Pt2 S2 Se1 Sn1 Te3 (space group Cm) / r2SCAN+D3(BJ) / density of states within about 0.4 eV of the Fermi level: 0.190 states/eV per atom / highest zone-centre vibration of the computed cell: 301.7 cm⁻¹ / energy of mixing from SnPt2S2Se4 and SnPt2S2Te4 in the C2/m structure: 22.51 meV/atom
Zr2GaO (space group Cm) / DFT-r2SCAN / density of states within about 0.4 eV of the Fermi level: 0.646 states/eV per atom / highest zone-centre vibration of the computed cell: 448.6 cm⁻¹
Al4 Co1 Mn1 (space group P4/mmm) / DFT-PBEsol / density of states within about 0.4 eV of the Fermi level: 0.483 states/eV per atom / spin polarisation near the Fermi level: -56.24 % / highest zone-centre vibration of the computed cell: 447.5 cm⁻¹ / largest spin moment on one atom: 0.857 μB
Bi1 F6 K2 (space group P-3m1) / DFT-PBEsol (remark: doubtful: the average over energy may be far from the value at the Fermi level itself, and can even change the other way) / density of states within about 0.4 eV of the Fermi level: 0.277 states/eV per atom
PbSiTe3 (space group P-31m) / rVV10 / density of states within about 0.4 eV of the Fermi level: 0.564 states/eV per atom / highest zone-centre vibration of the computed cell: 427.0 cm⁻¹
Ru4CoNi5 (space group P2/m) / rVV10 / density of states within about 0.4 eV of the Fermi level: 1.395 states/eV per atom / spin polarisation near the Fermi level: -28.23 % / largest spin moment on one atom: 1.728 μB
Ag1 Al3 Au5 Zr3 (space group Imm2) / DFT-r2SCAN / density of states within about 0.4 eV of the Fermi level: 0.323 states/eV per atom
Ge1 Mg1 Mn1 (space group P4/nmm) / DFT-HSE06 / density of states within about 0.4 eV of the Fermi level: 0.268 states/eV per atom / spin polarisation near the Fermi level: -17.86 % / highest zone-centre vibration of the computed cell: 252.2 cm⁻¹ / largest spin moment on one atom: 4.275 μB; vs observed: ordered moment = 3.3 μB (powder, for Mn, 2 K, neutron diffraction)